Simulation summary

Task: estimate the PET-OMAD-S (machine-learned potential) result for Ca3AsSb (Pm-3m).
Answer: cell volume per atom 31.9 Å³/atom

Experimentally, MoSSe (P3m1) has an optical gap of 1.78 eV (film, 1 layer, 0 K, photoluminescence of the neutral exciton).
Task: estimate the DFT-LDA result for MoSSe (P3m1).
Answer: calculated VBM–CBM gap 0.46 eV

Task: estimate the HSEsol result for HgMn2Te3 (I-4m2) (↑↓↑↓ spin stacking of (110) planes).
Answer: magnetization M 0.00 μB per atom

Task: estimate the DFT (PBE) result for ZrTiO2 (P-6).
Answer: mass per unit volume 6.028 g/cm3, ⟨dNN⟩ 2.110 angstrom, a-axis lattice constant 5.169 angstrom, length of lattice vector c 6.110 angstrom and avg. 1NN shell distance (Zr site) 2.203 angstrom

As measured, GaN (F-43m) has a band gap of 3.3 eV (zincblende, 0 K, direct).
Task: estimate the GW (G0W0 from PBE) result for beta-gallium mononitride.
Answer: calculated minimum direct energy gap 2.631 eV

Task: estimate the PET-MAD-S 1.6 (machine-learned potential) result for Ge3C (P3m1) (under +4.5% shear between [1-100] and [0001]).
Answer: strain-induced change in total energy 5.964 meV/atom and shear stress 2.508 GPa

Q: What does optB88-vdW give for TaNi3Cu3Ga (Pmmm) (at 8 GPa)?
A: The calculated VBM–CBM gap is 0.00 eV.

Q: What does GFN1-xTB (tight binding) give for Al2GaAs3 (I-4m2) (+3% biaxial strain in the (110) plane)?
A: The lowest q = 0 optical phonon frequency ν_opt (minus sign if imaginary) is 58.02 cm⁻¹.

Task: estimate the SevenNet-l3i5 (machine-learned potential) result for rutile tin(IV) oxide (P42/mnm) (+2% biaxial strain in (001), no Poisson relaxation).
Answer: lowest q = 0 optical phonon frequency ν_opt (minus sign if imaginary) 134.2 cm⁻¹

Q: What does DFT (PBE) give for ordered Hf0.25Zr0.75O2 (Amm2)?
A: The maximum distance from Hf to its first-shell neighbors is 2.067 angstrom.

Q: What does MEAM (force field) give for CoNi3Fe3Mn (Pmm2)?
A: The cell volume per atom is 11.5 Å³/atom.

Q: What does r2SCAN meta-GGA give for ordered PbZr0.5Hf0.5O3 (R3m) (-0.8% [0001] uniaxial strain)?
A: The harmonic average of the effective mass of holes over crystal directions is 0.826 m_e, the strain-induced change in total energy is 0.545 meV/atom and the axial stress under uniaxial loading (tensile positive) is -1.305 GPa.

Q: What does AM05 give for TaRuPb2O6 (Pmm2)?
A: The magnetization M is 0.09 μB per atom.

Q: What does r2SCAN meta-GGA give for Tl5Th3 (Cmcm) (under biaxial strain of +1% in the (001) plane)?
A: The a-axis lattice constant is 10.46 angstrom, the b is 8.487 angstrom, the length of lattice vector c is 10.38 angstrom, the mass per unit volume is 12.38 g/cm3, the ⟨dNN⟩ is 3.173 angstrom and the minimum distance from Th to its nearest neighbors is 3.143 angstrom.

Q: What does DFT-LDA give for AuCu3-type YSn3 (Pm-3m) (remark: doubtful)?
A: The density of states N(E) averaged over approximately EF ± 0.2 eV is 0.458 states/eV per atom.

Task: estimate the rVV10 result for PbSb2S2Te2 (R-3m).
Answer: Hill shear modulus 21.95 GPa, Young's modulus (Voigt–Reuss–Hill average) 55.36 GPa, elastic tensor component C11 81.81 GPa, elastic tensor component C12 23.13 GPa, elastic tensor component C13 25.36 GPa and elastic tensor component C33 46.88 GPa